First-principles data

Calculations on wurtzite Si0.5Ge0.5 (P63mc) with r2SCAN yield a crystal density of 3.898 g/cm3, a ⟨d_NN⟩ of 2.402 Å, an a of 3.914 Å, a length of lattice vector c of 6.468 Å and a min. NN distance for Si of 2.402 Å.
With PBEsol, we obtain for rhombohedral InAlPAs (R3m) a crystal density of 4.271 g/cm3, a ⟨d_NN⟩ of 2.472 Å, an a of 4.074 Å, a length of lattice vector c of 20.10 Å and an average of the 4 shortest interatomic distances from the Al site of 2.447 Å.
With PBEsol, we obtain for MnRh (Pm-3m) (-2% biaxial strain in the (001) plane) a crystal density of 9.988 g/cm3, a ⟨d_NN⟩ of 2.575 Å, a distance from rhodium to the closest atom in its first coordination shell of 2.575 Å, a first-shell Rh bond distance (max.) of 2.575 Å and a relative change in the (001) interplanar spacing of 2.469 %.
With PBEsol, we obtain for LaRe3Si2 (P6/mmm) a crystal density of 12.25 g/cm3, a ⟨d_NN⟩ of 2.644 Å, an a of 5.415 Å, a length of lattice vector c of 4.023 Å and an average of the 4 shortest interatomic distances from the Re site of 2.548 Å.
With PBEsol, we obtain for orthorhombic TiNbAl2 (Pmmm) a crystal density of 5.040 g/cm3, a ⟨d_NN⟩ of 2.790 Å, an a of 2.817 Å, a b lattice parameter of 4.064 Å, a length of lattice vector c of 5.605 Å and an average of the 12 shortest interatomic distances from the Nb site of 2.835 Å.
In the lab, SnSe2 (trigonal, P-3m1) shows a density of 6.01 g/cm³. With PBEsol, we obtain for tetragonal SnSe2 (tin diselenide) (P42/mnm) a crystal density of 5.578 g/cm3, a ⟨d_NN⟩ of 2.665 Å, an a of 6.429 Å, a length of lattice vector c of 3.985 Å and an average of the 3 shortest interatomic distances from the Se site of 2.702 Å.
When PbTiO3 (P4mm) is measured, the density is 7.9 g/cm³ (single crystal) and a = 3.9, c = 4.14 Å (tetragonal perovskite (E2_1)). With r2SCAN, we obtain for tetragonal lead titanate (P4mm) a crystal density of 7.713 g/cm3, a ⟨d_NN⟩ of 1.994 Å, an a of 3.867 Å, a length of lattice vector c of 4.364 Å and an average of the 8 shortest interatomic distances from the Pb site of 2.649 Å.
With PBE, we obtain for trigonal Zr2GeO6 (P-3m1) a crystal density of 6.147 g/cm3, a ⟨d_NN⟩ of 2.120 Å, an a of 3.555 Å, a length of lattice vector c of 8.666 Å and an average of the 8 shortest interatomic distances from the Ge site of 2.113 Å.
Measurements on Na2GeO3 (Cmc21) find a density of 3.31 g/cm³ (295 K) and a = 10.845, b = 6.224, c = 4.918 Å (diffraction, on the paper's own axes). With PBEsol, we obtain for orthorhombic Na2GeO3 (sodium germanate) (Cmc21) a crystal density of 3.314 g/cm3, a ⟨d_NN⟩ of 1.931 Å, an a of 10.88 Å, a b lattice parameter of 6.251 Å, a length of lattice vector c of 4.911 Å and an average of the 4 shortest interatomic distances from the Ge site of 1.776 Å.
As measured, Bi (A7, R-3m) has a density of 9.8 g/cm³ (293 K). Calculations on Bi (Fm-3m) with PBE yield a crystal density of 10.87 g/cm3, a ⟨d_NN⟩ of 3.560 Å, an a of 5.035 Å and an average of the 12 shortest interatomic distances from the Bi site of 3.560 Å.
With PBE, we obtain for trigonal GeSi5C6 (P3m1) a crystal density of 3.663 g/cm3, a ⟨d_NN⟩ of 1.902 Å, an a of 3.120 Å, a length of lattice vector c of 15.33 Å and an average of the 4 shortest interatomic distances from the Ge site of 1.954 Å.
Calculations on TiNbNi2Si4 (P2/m) with PBE yield a crystal density of 5.598 g/cm3, a ⟨d_NN⟩ of 2.443 Å, an a of 4.476 Å, a b lattice parameter of 3.488 Å, a length of lattice vector c of 7.040 Å and an interaxial angle β in the conventional cell of 90.32 °.
With PBEsol, we obtain for hexagonal In2GaScTe6 (P-6m2) a crystal density of 5.715 g/cm3, a ⟨d_NN⟩ of 2.822 Å, an a of 4.612 Å, a length of lattice vector c of 17.50 Å and an average of the 5 shortest interatomic distances from the Sc site of 2.752 Å.
Calculations on tetragonal Ba2PbSn3O9 (P4/mmm) with PBEsol yield a crystal density of 7.855 g/cm3, a ⟨d_NN⟩ of 2.218 Å, an a of 4.107 Å, a length of lattice vector c of 12.31 Å and an average of the 6 shortest interatomic distances from the Sn site of 2.053 Å.
With r2SCAN, we obtain for AgAuSn8 (C222) a crystal density of 8.127 g/cm3, a ⟨d_NN⟩ of 2.898 Å, an a of 6.479 Å, a b lattice parameter of 12.15 Å, a length of lattice vector c of 6.512 Å and an average of the 8 shortest interatomic distances from the Ag site of 2.910 Å.
As measured, Nb2GeC (P63/mmc) has a density of 7.7 g/cm³ (theoretical density from lattice parameters). Calculations on trigonal Nb2GeC (niobium germanium carbide) (P3m1) with LDA yield a crystal density of 6.878 g/cm3, a ⟨d_NN⟩ of 2.157 Å, an a of 3.156 Å, a length of lattice vector c of 7.571 Å and an avg. 1NN shell distance (Nb site) of 2.001 Å.
With PBEsol, we obtain for monoclinic Y2Ta2O9 (C2/m) a crystal density of 6.384 g/cm3, a ⟨d_NN⟩ of 1.981 Å, an a of 15.29 Å, a b lattice parameter of 3.809 Å, a length of lattice vector c of 6.522 Å and an interaxial angle β in the conventional cell of 110.5 °.
With PBE, we obtain for cubic Mn2Ta2O7 (Fd-3m) (+1.6% biaxial strain in the (001) plane) (remark: not the ground state) a crystal density of 6.862 g/cm3, a ⟨d_NN⟩ of 2.056 Å, a distance from manganese to the closest atom in its first coordination shell of 2.256 Å, a first-shell Mn bond distance (max.) of 2.256 Å and a relative change in the (001) interplanar spacing of -1.057 %.
In experiments on AlRu (Pm-3m), the density is 7.87 g/cm³ (CsCl type (B2), theoretical density) and a = 2.992 Å (diffraction). With PBE, we obtain for B2 AlRu a crystal density of 7.851 g/cm3, a ⟨d_NN⟩ of 2.601 Å, an a of 3.003 Å and an average of the 8 shortest interatomic distances from the Al site of 2.601 Å.
With PBEsol, we obtain for Ga2SbAs (F-43m) a crystal density of 5.450 g/cm3, a ⟨d_NN⟩ of 2.513 Å, an a of 11.79 Å and an average of the 4 shortest interatomic distances from the Sb site of 2.604 Å.
With PBE, we obtain for orthorhombic AgNaSe (Pnma) a crystal density of 5.294 g/cm3, a ⟨d_NN⟩ of 2.832 Å, an a of 7.401 Å, a b lattice parameter of 4.335 Å, a length of lattice vector c of 8.205 Å and an average of the 14 shortest interatomic distances from the Na site of 3.343 Å.
With r2SCAN, we obtain for PbCP2H5I3 (Amm2) a crystal density of 3.632 g/cm3, a ⟨d_NN⟩ of 1.893 Å, an a of 7.132 Å, a b lattice parameter of 9.184 Å, a length of lattice vector c of 9.309 Å and an average of the 2 shortest interatomic distances from the Pb site of 3.049 Å.
Experiment gives TiPt3 (Pm-3m) a = 3.898 Å (L1_2, 298 K). Calculations on L12 TiPt3 (Pm-3m) with PBEsol yield a crystal density of 17.79 g/cm3, a ⟨d_NN⟩ of 2.754 Å, an a of 3.895 Å and an average of the 12 shortest interatomic distances from the Pt site of 2.754 Å.
Calculations on LaScAl2O6 (Fm-3m) with PBEsol yield a crystal density of 5.476 g/cm3, a ⟨d_NN⟩ of 2.003 Å, an a of 7.398 Å and an average of the 12 shortest interatomic distances from the Sc site of 2.616 Å.
With PBEsol, we obtain for tetragonal TaI4 (tantalum tetraiodide) (P4/mcc) a crystal density of 5.195 g/cm3, a ⟨d_NN⟩ of 2.913 Å, an a of 8.259 Å, a length of lattice vector c of 6.453 Å and an average of the 5 shortest interatomic distances from the I site of 3.281 Å.
Calculations on monoclinic InGa5Sb6 (Cm) with PBEsol yield a crystal density of 5.595 g/cm3, a ⟨d_NN⟩ of 2.656 Å, an a of 16.24 Å, a b lattice parameter of 4.356 Å, a length of lattice vector c of 10.42 Å and an interaxial angle β in the conventional cell of 105.9 °.
Calculations on LiRu3Si2 (P6/mmm) with PBEsol yield a crystal density of 6.607 g/cm3, a ⟨d_NN⟩ of 2.525 Å, an a of 5.363 Å, a length of lattice vector c of 3.696 Å and an average of the 20 shortest interatomic distances from the Li site of 3.253 Å.
In the lab, AgZr2 (I4/mmm) shows a = 3.253 Å (C11b). Calculations on tetragonal AgZr2 (I4/mmm) with PBE yield a crystal density of 7.480 g/cm3, a ⟨d_NN⟩ of 3.042 Å, an a of 3.256 Å, a length of lattice vector c of 12.16 Å and a min. NN distance for Ag of 3.042 Å.
Calculations on orthorhombic NbMoO4 (Pmn21) with r2SCAN yield a crystal density of 6.141 g/cm3, a ⟨d_NN⟩ of 1.977 Å, an a of 2.817 Å, a b lattice parameter of 9.853 Å, a length of lattice vector c of 4.926 Å and an average of the 6 shortest interatomic distances from the Mo site of 2.028 Å.
With PBE+D3(BJ), we obtain for hexagonal SnSeTe (P-6m2) a crystal density of 6.589 g/cm3, a ⟨d_NN⟩ of 2.952 Å, an a of 3.978 Å, a length of lattice vector c of 11.97 Å and an average of the 6 shortest interatomic distances from the Sn site of 2.952 Å.
When MoB (Cmcm) is measured, the density is 8.4 g/cm³ (β) and a = 3.142, b = 8.496, c = 3.072 Å (on the paper's own axes). With PBEsol, we obtain for beta-molybdenum monoboride a crystal density of 8.725 g/cm3, a ⟨d_NN⟩ of 2.073 Å, an a of 3.131 Å, a b lattice parameter of 8.458 Å, a length of lattice vector c of 3.069 Å and an average of the 7 shortest interatomic distances from the Mo site of 2.342 Å.
With PBEsol, we obtain for tetragonal PbCo2ZrO6 (P4/mmm) a crystal density of 8.413 g/cm3, a ⟨d_NN⟩ of 1.990 Å, an a of 3.645 Å, a length of lattice vector c of 7.612 Å and an average of the 20 shortest interatomic distances from the Pb site of 2.969 Å.